Calculated properties

Compound & Symmetry & Theory & Result & measured \\
\hline
Ti$_{2}$MoRh intermetallic & P4/mmm, No. 123 & r²SCAN & shear modulus G 55.9 GPa; elastic modulus (E) 153 GPa; Poisson's ratio 0.37; density ρ 8.07 g/cc; incompressibility K 195 GPa; Ranganathan–Ostoja-Starzewski anisotropy index 1.2 & - \\
MgInAlF6 & P312 & HSE & calculated min. direct gap 5.12 eV; calculated energy gap including spin-orbit interaction 4.93 eV & - \\
Cu$_{2}$Sc$_{2}$O$_{5}$ (copper scandium oxide) & Pna2$_{1}$, No. 33 & r²SCAN & shear modulus G 67.8 GPa; elastic modulus (E) 178 GPa; Poisson's ratio 0.31; density ρ 4.89 g/cc; incompressibility K 155 GPa; Ranganathan–Ostoja-Starzewski anisotropy index 0.44 & - \\
C12H14N2O6S & C2/c & r2SCAN+rVV10 & electron effective mass m* 3.90 m0 & - \\
Cs$_{3}$Hg$_{2}$SnBr$_{9}$ (cesium mercury tin bromide) & P$\bar{3}$m1, No. 164 & r2SCAN+rVV10 & average QTAIM atomic volume of Cs 40.9 Å^3; average QTAIM atomic volume of Hg 21.0 Å^3; average QTAIM atomic volume of Sn 20.1 Å^3; average QTAIM atomic volume of Br 38.1 Å^3 & - \\
Ca$_{2}$Bi intermetallic & P4/nmm, No. 129 & r2SCAN+rVV10 & volume 32.3 Å3/atom & Ca2Bi (I4/mmm): volume 30.71 Å³/atom (diffraction) \\
YRh$_{2}$PtB (yttrium rhodium platinum boride) & P4/mmm, No. 123 & r²SCAN & abs. cross section per particle volume (small sphere in water, 400–700 nm) 12 μm²/μm³; abs. cross section per particle volume (small sphere in water, 700–1350 nm) 2.3 μm²/μm³ & - \\
TaW8 & I4/mmm & r²SCAN & nearest-neighbour spacing d(W–W) 2.71 angstrom; NN Ta–W separation 2.78 angstrom & - \\